First-principles data

Within DFT-PBEsol, Cu3NbSeTe3 (R3m) is found to have a static dielectric constant of 10.
Within DFT-PBEsol, Na3BrI2 (Imm2) is found to have a static dielectric constant of 4.
Within DFT-PBEsol, uranyl oxide (P212121) (under +5.4% shear between [100] and [010]) is found to have a static dielectric constant of 27.
RbUO3Cl (P21/m) (ε_[100] = +3%, uniaxial) was studied in DFT-r2SCAN, where its static dielectric constant equals 10.
NaTlGeF6 (F-43m) was studied in DFT-PBEsol, where its static dielectric constant equals 8.
Ga4AlBN6 (R3) was studied in DFT-PBEsol, where its static dielectric constant equals 10.
Within r²SCAN+D3(BJ), scheelite LuNbO4 (I41/a) is found to have a static dielectric constant of 21. In experiments on LuNbO4 (C2/c), the static permittivity is 17.4 (ceramic, microwave frequency (GHz)).
Within DFT-PBEsol, wurtzite germanium carbide (biaxial ε∥ = -2.25%, (0001) plane) is found to have a static dielectric constant of 11.
Within DFT-PBEsol, Li2CdSiS2Se2 (Fmm2) is found to have a static dielectric constant of 8.
sodium cadmium bromide (Na2CdBr4) (Cmmm) was studied in DFT-PBEsol, where its static dielectric constant equals 6.
Within DFT-PBEsol, MgZn2O3 (P3m1) (remark: doubtful) is found to have a static dielectric constant of 9.
Within DFT-PBEsol, dimagnesium silicate (P-3m1) is found to have a static dielectric constant of 8. Experiment gives Mg2SiO4 (forsterite, Pnma) a static permittivity of 6.4 (293 K).
scheelite-type rubidium perrhenate (biaxial ε∥ = +3%, (100) plane) was studied in DFT-r2SCAN, where its static dielectric constant equals 5.
Within DFT-PBEsol, NaScS2 (R-3m) is found to have a static dielectric constant of 16.
scheelite-type NaO4I (under biaxial strain of +1% in the (001) plane, other dimensions fixed) was studied in DFT-PBEsol, where its static dielectric constant equals 9. In experiments on unstrained NaO4I (scheelite structure, I41/a), the static permittivity is 6.3 (polycrystal, 298 K).
Within DFT-PBEsol, Rb2Ag2HfSe4 (C222) is found to have a static dielectric constant of 9.
Within DFT-PBEsol, PbZnSSe (P63mc) (remark: doubtful) is found to have a static dielectric constant of 12.
Within r²SCAN+D3(BJ)-ATM, C6H4F4Br2P2 (P-1) is found to have a static dielectric constant of 3.
Within DFT-PBEsol, AlBN2 (P3m1) is found to have a static dielectric constant of 10.
beta-trisilicon tetranitride (ε_[0001] = -1.6%, uniaxial) was studied in DFT-PBEsol, where its static dielectric constant equals 8. Measurements on unstrained Si3N4 (P63/m) find a static permittivity of 7.9 (ceramic, hot-pressed, at 10 GHz).
Within DFT-PBEsol, Sr2Te3 (P-1) (remark: doubtful) is found to have a static dielectric constant of 30.
rubidium silver carbide (RbAgC2) (P42/mmc) was studied in DFT-PBEsol, where its static dielectric constant equals 7.
Within DFT-PBEsol, PbTeWO6 (P3) is found to have a static dielectric constant of 35.
LiBGeO4 (I-4) (biaxial ε∥ = +1%, (110) plane) was studied in DFT-PBEsol, where its static dielectric constant equals 7. Experimentally, unstrained LiBGeO4 (I-4) has a static permittivity of 6.28 (polycrystal, 97% dense, Hakki-Coleman microwave resonator).
Within DFT-PBEsol, Al3PAs2 (I-4m2) is found to have a static dielectric constant of 11.
scandium yttrium aluminum oxide (ScYAl2O6) (P-3m1) was studied in DFT-PBEsol, where its static dielectric constant equals 17.
Within DFT-PBEsol, magnesium zinc molybdenum nitride (MgZnMo2N4) (P-3m1) is found to have a static dielectric constant of 26.
indium gallium aluminum nitride (InGa3Al2N6) (C222) (under biaxial strain of -3% in the (001) plane, other dimensions fixed) was studied in DFT-PBEsol, where its static dielectric constant equals 9.
Within DFT-PBEsol, oxovanadium(V) phosphate (P42/mbc) (ε_[001] = +1%, uniaxial) is found to have a static dielectric constant of 12.
Within DFT-PBEsol, scandium gallium aluminum nitride (ScGaAlN3) (P3m1) is found to have a static dielectric constant of 38.
Within DFT-PBEsol, CaCdPH (R-3m) is found to have a static dielectric constant of 17.
Al6N5Sb (R3) was studied in DFT-PBEsol (remark: doubtful), where its static dielectric constant equals 14.